DFT results

When ordered In<sub>0.75</sub>Ga<sub>0.25</sub> (space group I4/mmm) is calculated with r2SCAN meta-GGA, the density of states N(E) averaged over approximately E<sub>F</sub> ± 0.2 eV is 0.409 states/eV per atom, the isotropically averaged Drude plasma energy is 10.34 eV, the ω<sub>p</sub> (basal plane) is 10.26 eV, the ω<sub>p</sub> ∥ c is 10.50 eV, the mean ρ<sub>0</sub> × λ over crystal directions is 7.395 10⁻¹⁶ Ω m² and the ab-plane ρ × λ is 7.546 10⁻¹⁶ Ω m².
When ZrMo2C (space group Cmmm) is calculated with HSEsol, the density of states N(E) averaged over approximately E<sub>F</sub> ± 0.2 eV is 0.555 states/eV per atom and the mean Fermi velocity ⟨v<sub>F</sub>⟩ is 3.873 10⁵ m/s.
When Se<sub>4</sub>Sn<sub>2</sub>Te<sub>2</sub>Ti (space group C2/m) is calculated with DFT-LDA, the density of states N(E) averaged over approximately E<sub>F</sub> ± 0.2 eV is 0.397 states/eV per atom.
We ran HSE06 hybrid DFT on Co<sub>2</sub>GaY<sub>3</sub> (space group P4/mmm) and found that its density of states N(E) averaged over approximately E<sub>F</sub> ± 0.2 eV is 0.418 states/eV per atom, its shear modulus (VRH average) is 52.36 GPa, its polycrystalline Young's modulus (Hill) is 125.0 GPa, its single-crystal elastic constant C11 is 134.5 GPa, its single-crystal elastic constant C12 is 29.12 GPa and its single-crystal elastic constant C13 is 38.11 GPa.
We ran HSE06 hybrid DFT on Nb2MoZn (space group P4/mmm) (-2.25% uniaxial strain along [110], other dimensions held) and found that its density of states N(E) averaged over approximately E<sub>F</sub> ± 0.2 eV is 0.305 states/eV per atom, its E(ε) − E(0) is 8.418 meV per atom and its stress along the uniaxial loading direction (positive for tension) is -7.722 GPa.
When Mo<sub>3</sub>Nb<sub>5</sub> (space group P4/mmm) is calculated with DFT (PBEsol), the density of states N(E) averaged over approximately E<sub>F</sub> ± 0.2 eV is 0.730 states/eV per atom.
Experimentally, unstrained AlNi3 (cubic Cu3Au type (L1_2), Pm-3m) has an ordered moment of 0.075 μB (for Ni, magnetisation). We ran vdW-DF2 on gamma′-AlNi<sub>3</sub> (space group Pm-3m) (-1% uniaxial strain along [001]) and found that its density of states N(E) averaged over approximately E<sub>F</sub> ± 0.2 eV is 0.956 states/eV per atom, its mean Fermi velocity ⟨v<sub>F</sub>⟩ is 2.314 10⁵ m/s, its spin polarization ratio near the Fermi energy is -44.20 %, its maximum site-projected spin moment is 0.250 μ_B, its E(ε) − E(0) is 0.374 meV per atom and its stress along the uniaxial loading direction (positive for tension) is -0.989 GPa.
We ran DFT-LDA on Ba<sub>2</sub>O<sub>4</sub>Sc (space group I4/mmm) and found that its density of states N(E) averaged over approximately E<sub>F</sub> ± 0.2 eV is 1.043 states/eV per atom.
When Ag<sub>3</sub>CaGa<sub>2</sub> (space group Cmmm) is calculated with HISS, the density of states N(E) averaged over approximately E<sub>F</sub> ± 0.2 eV is 0.252 states/eV per atom.
When AlCTi<sub>2</sub> (space group R3m) is calculated with HSE06 hybrid DFT, the density of states N(E) averaged over approximately E<sub>F</sub> ± 0.2 eV is 0.250 states/eV per atom and the mean Fermi velocity ⟨v<sub>F</sub>⟩ is 5.498 10⁵ m/s.
When Ag<sub>3</sub>TaTi<sub>4</sub> (space group P4/mmm) is calculated with SG4, the density of states N(E) averaged over approximately E<sub>F</sub> ± 0.2 eV is 1.186 states/eV per atom.
We ran r2SCAN meta-GGA on AlP<sub>3</sub> (space group R-3m) and found that its density of states N(E) averaged over approximately E<sub>F</sub> ± 0.2 eV is 0.050 states/eV per atom.
We ran WC on Fe<sub>2</sub>NiRu<sub>5</sub> (space group I4/mmm) and found that its density of states N(E) averaged over approximately E<sub>F</sub> ± 0.2 eV is 1.249 states/eV per atom.
We ran rev-vdW-DF2 on Mo<sub>3</sub>Ni<sub>2</sub> (space group C2/m) and found that its density of states N(E) averaged over approximately E<sub>F</sub> ± 0.2 eV is 0.515 states/eV per atom.
We ran DFT-LDA on BaPt<sub>2</sub>Zn<sub>2</sub> (space group I4/mmm) and found that its density of states N(E) averaged over approximately E<sub>F</sub> ± 0.2 eV is 0.373 states/eV per atom.
When CuGeSr (space group P-6m2) is calculated with WC, the density of states N(E) averaged over approximately E<sub>F</sub> ± 0.2 eV is 0.601 states/eV per atom and the mean Fermi velocity ⟨v<sub>F</sub>⟩ is 4.869 10⁵ m/s.
When Ag<sub>7</sub>Pd (space group Fm-3m) (on the lattice of PdZn7) is calculated with SG4, the density of states N(E) averaged over approximately E<sub>F</sub> ± 0.2 eV is 0.237 states/eV per atom.
When CN<sub>2</sub>Nb<sub>2</sub>Ti (space group Cm) is calculated with TM, the density of states N(E) averaged over approximately E<sub>F</sub> ± 0.2 eV is 0.645 states/eV per atom.
When Cu<sub>4</sub>MgS<sub>3</sub>Te<sub>2</sub> (space group R3m) is calculated with mTASK, the density of states N(E) averaged over approximately E<sub>F</sub> ± 0.2 eV is 0.702 states/eV per atom.
When LaNiPtSi (space group R3m) is calculated with r2SCAN meta-GGA, the density of states N(E) averaged over approximately E<sub>F</sub> ± 0.2 eV is 0.455 states/eV per atom, the mean Fermi velocity ⟨v<sub>F</sub>⟩ is 5.736 10⁵ m/s, the isotropically averaged Drude plasma energy is 4.948 eV, the ω<sub>p</sub> (basal plane) is 5.672 eV, the ω<sub>p</sub> ∥ c is 3.017 eV and the mean ρ<sub>0</sub> × λ over crystal directions is 13.40 10⁻¹⁶ Ω m².
We ran optB86b-vdW on InTi<sub>2</sub>W (space group P4/mmm) (+3% uniaxial strain along [110]) and found that its density of states N(E) averaged over approximately E<sub>F</sub> ± 0.2 eV is 0.671 states/eV per atom, its mean Fermi velocity ⟨v<sub>F</sub>⟩ is 3.232 10⁵ m/s, its E(ε) − E(0) is 9.149 meV per atom and its stress along the uniaxial loading direction (positive for tension) is 5.759 GPa.
When Al<sub>3</sub>AuCu<sub>2</sub>Zr<sub>3</sub> (space group P-62m) is calculated with DFT (PBEsol), the density of states N(E) averaged over approximately E<sub>F</sub> ± 0.2 eV is 0.382 states/eV per atom, the shear modulus (VRH average) is 73.27 GPa, the polycrystalline Young's modulus (Hill) is 186.3 GPa, the single-crystal elastic constant C11 is 217.7 GPa, the single-crystal elastic constant C12 is 79.67 GPa and the single-crystal elastic constant C13 is 106.0 GPa.
We ran PBEsol+SOC on Ni<sub>3</sub>PtSe<sub>6</sub> (space group R3) and found that its density of states N(E) averaged over approximately E<sub>F</sub> ± 0.2 eV is 0.567 states/eV per atom.
We ran N12 on Cd<sub>3</sub>GeN (space group Pm-3m) (on the lattice of Mg3GeN) and found that its density of states N(E) averaged over approximately E<sub>F</sub> ± 0.2 eV is 0.386 states/eV per atom.
We ran DFT (PBEsol) on O<sub>2</sub>SrZn (space group P4/mmm) and found that its density of states N(E) averaged over approximately E<sub>F</sub> ± 0.2 eV is 0.089 states/eV per atom, its shear modulus (VRH average) is 58.43 GPa, its polycrystalline Young's modulus (Hill) is 148.8 GPa, its single-crystal elastic constant C11 is 220.9 GPa, its single-crystal elastic constant C12 is 145.3 GPa and its single-crystal elastic constant C13 is 35.48 GPa.
When CO<sub>3</sub>Rb (space group R-3c) (-1.2% biaxial strain in the (11-20) plane) is calculated with r²SCAN+SOC (remark: doubtful: the average over energy may be far from the value at the Fermi level itself, and can even change the other way), the density of states N(E) averaged over approximately E<sub>F</sub> ± 0.2 eV is 1.103 states/eV per atom.
We ran DFT-LDA on PtRh<sub>2</sub> (space group P-3m1) and found that its density of states N(E) averaged over approximately E<sub>F</sub> ± 0.2 eV is 1.511 states/eV per atom and its mean Fermi velocity ⟨v<sub>F</sub>⟩ is 4.190 10⁵ m/s.
When AlLa2Y (space group P4/mmm) (on the lattice of MgLa2Y) is calculated with HSEsol, the density of states N(E) averaged over approximately E<sub>F</sub> ± 0.2 eV is 1.290 states/eV per atom and the mean Fermi velocity ⟨v<sub>F</sub>⟩ is 3.150 10⁵ m/s.
When Zr3TiBi2P2 (space group P3m1) is calculated with DFT-LDA, the density of states N(E) averaged over approximately E<sub>F</sub> ± 0.2 eV is 0.318 states/eV per atom.
We ran DFT (PBEsol) on N<sub>3</sub>NbVZr (space group Cm) and found that its density of states N(E) averaged over approximately E<sub>F</sub> ± 0.2 eV is 0.517 states/eV per atom, its shear modulus (VRH average) is 172.3 GPa, its polycrystalline Young's modulus (Hill) is 432.4 GPa, its isotropically averaged Drude plasma energy is 2.837 eV, its mean ρ<sub>0</sub> × λ over crystal directions is 16.89 10⁻¹⁶ Ω m² and its ν<sub>H</sub> is 0.254.
When Ag<sub>3</sub>CaGa (space group I4mm) is calculated with HSE06 hybrid DFT, the density of states N(E) averaged over approximately E<sub>F</sub> ± 0.2 eV is 0.340 states/eV per atom.
When Al<sub>4</sub>PtRh<sub>3</sub> (space group Pmmm) (at 3 GPa) is calculated with BEEF-vdW, the density of states N(E) averaged over approximately E<sub>F</sub> ± 0.2 eV is 0.285 states/eV per atom.